Computed values

Formula, Space group, Method, Remark, Volume per atom [Å^3/atom], observed
W2HfSi2C5, "P3m1, #156", HSE12, -, 12.3, -
InAlGa2As4, I-4, HSE06, -, 24.2, -
TiHfV2N4, P3m1, HSE06, -, 11.3, -
ZrSn3O8, "Cm, #8", HSE06, -, 14.2, -
Cd2Si2P3As, "C2, #5", vdW-DF3-opt2, -, 22.0, -
CsCl-type TiCo, -, PET-OMat-S (machine-learned potential), -, 13.3, -
HfZrO4, "P2/c, #13", r2SCAN, -, 14.1, -
Tl4O4Cl2IBr, Fmm2, LDA, -, 22.1, -
Rb5AuO2Te, "P4/mmm, #123", SevenNet-l3i5 (machine-learned potential), -, 34.8, -
Zn2Si2As3P, "C2, #5", PBEsol, -, 20.6, -
InCu, "P63/mmc, #194", LDA, -, 17.8, -
zinc blende HgTe, -, r2SCAN, -, 35.6, volume = 33.50 Å³/atom (diffraction)
Nb4S3Se5, "P3m1, #156", GFN1-xTB (tight binding), doubtful: it relaxed to a cell whose proportions differ from the given one's by over 8%, 16.9, -
CaSn3Se4, "Pm-3m, #221", PET-OMAD-S (machine-learned potential), -, 26.2, -
Cu4SiGeS4Te2, Cm, r2SCAN, -, 20.5, -
Hg2SnGeSb4, I-4, PBEsol, -, 32.6, -